Simulation summary

Hf3Rh3Ge2Sb [P-62m]
functional: r²SCAN
volume per atom: 17 Å³ per atom

Cu$_{9}$O$_{8}$ [P2/m]
functional: r²SCAN
volume per atom: 12 Å³ per atom

Tl$_{4}$(CO$_{3}$)F$_{2}$ [Cm]
functional: r²SCAN
volume per atom: 20 Å³ per atom

Tl3ScF6 [Imm2]
functional: r²SCAN
volume per atom: 18 Å³ per atom

Ni2Ga3 [P-3m1]
functional: PBE
volume per atom: 14 Å³ per atom
lab value: volume 13.89 Å³/atom (diffraction)

FePCl$_{8}$ [F-43m]
functional: PBE
volume per atom: 36 Å³ per atom

Ti$_{5}$Bi$_{3}$ [P6$_{3}$/mcm]
functional: PBEsol
volume per atom: 20 Å³ per atom

Pb2CuNbO5 [Cmm2]
functional: r²SCAN
volume per atom: 16 Å³ per atom